Calculated properties

NdLuO3 (space group Pnma) by HSE06 (remark: 4f levels left out) → theoretical direct band gap 6.16 eV
monoclinic B₂SeS (space group Cm) by HSE06 → theoretical direct band gap 3.61 eV, bandgap calculated with spin–orbit coupling (SOC) 3.45 eV, crystal density 3.07 g/cm^3, formation energy with respect to competing phases 9 meV atom⁻¹
HfSn3O8 (space group P2/m) by HSE06 → theoretical direct band gap 3.44 eV, bandgap calculated with spin–orbit coupling (SOC) 3.44 eV
Ba3V4O13 (space group C2/c) by HSE06 → theoretical direct band gap 4.74 eV, crystal density 3.99 g/cm^3, formation energy with respect to competing phases -5 meV atom⁻¹
Si6O11S2 (space group C2) by HSEsol → theoretical direct band gap 3.36 eV, crystal density 2.20 g/cm^3, formation energy with respect to competing phases 35 meV atom⁻¹
tetragonal LaOBr (space group P4/nmm) by r2SCAN+rVV10 → theoretical direct band gap 4.18 eV; vs measured: optical gap 5.35 eV (powder, diffuse reflectance edge)
monoclinic AlInCl₄ (space group P2₁/c) by HSE06 → theoretical direct band gap 5.07 eV, bandgap calculated with spin–orbit coupling (SOC) 4.99 eV
rhombohedral Lu₂Cs₃Cl₉ (space group R3̄c) by HSE06 → theoretical direct band gap 6.61 eV
PbLa2O4 (space group Fd-3m) by HSE06 → theoretical direct band gap 4.08 eV, bandgap calculated with spin–orbit coupling (SOC) 3.25 eV
rhombohedral Ac₃CsSb₂Te₂ (space group R3̄m) by HSE06 → theoretical direct band gap 1.36 eV, bandgap calculated with spin–orbit coupling (SOC) 0.65 eV
Li2HgSnSe4 (space group Pmn21) by HSE06 → theoretical direct band gap 1.90 eV, bandgap calculated with spin–orbit coupling (SOC) 1.77 eV; vs measured: band gap 1.93 eV (single crystal)
rhombohedral Zr₄O₄Se₃S (space group R3) by HSE06 → theoretical direct band gap 3.68 eV, bandgap calculated with spin–orbit coupling (SOC) 2.93 eV
orthorhombic SO₃ (space group P2₁2₁2₁) by HSE06 → theoretical direct band gap 7.56 eV
chalcopyrite AlInAs₂ by HSE06 → theoretical direct band gap 1.57 eV, bandgap calculated with spin–orbit coupling (SOC) 1.47 eV, crystal density 4.76 g/cm^3, formation energy with respect to competing phases 3 meV atom⁻¹
triclinic SnTi₂Pb₃O₁₂ (space group P1̄) by HSE06 → theoretical direct band gap 2.54 eV, bandgap calculated with spin–orbit coupling (SOC) 2.57 eV
monoclinic VGaNa₂K₂N₄ (space group P2₁/c) by HSE06 → theoretical direct band gap 2.82 eV
orthorhombic InRbO₂ (space group Pbca) by r2SCAN → theoretical direct band gap 2.39 eV, bandgap calculated with spin–orbit coupling (SOC) 2.38 eV
triclinic Sn₂GeF₆ (space group P1̄) by HSE06 → theoretical direct band gap 4.38 eV, bandgap calculated with spin–orbit coupling (SOC) 4.32 eV
triclinic Li₂Ba₂O₆ (space group P1̄) by HSE06 → theoretical direct band gap 4.59 eV, bandgap calculated with spin–orbit coupling (SOC) 4.59 eV
orthorhombic AlKOS (space group Cmce) by HSE06 → theoretical direct band gap 4.46 eV
tetragonal MgSiP₂ (space group P4₁2₁2) by HSE06 → theoretical direct band gap 2.35 eV; vs measured: MgSiP2 (I-42d): band gap 2.2 eV
orthorhombic perovskite YLaO₃ by HSE06 → theoretical direct band gap 6.36 eV, crystal density 6.04 g/cm^3, formation energy with respect to competing phases 31 meV atom⁻¹
monoclinic GdLi₂SiN₃ (space group C2/m) by HSE06 → theoretical direct band gap 3.49 eV, bandgap calculated with spin–orbit coupling (SOC) 3.34 eV
monoclinic Ti₃BeCs₂O₈ (space group P2₁) by HSE06 → theoretical direct band gap 4.38 eV, bandgap calculated with spin–orbit coupling (SOC) 4.38 eV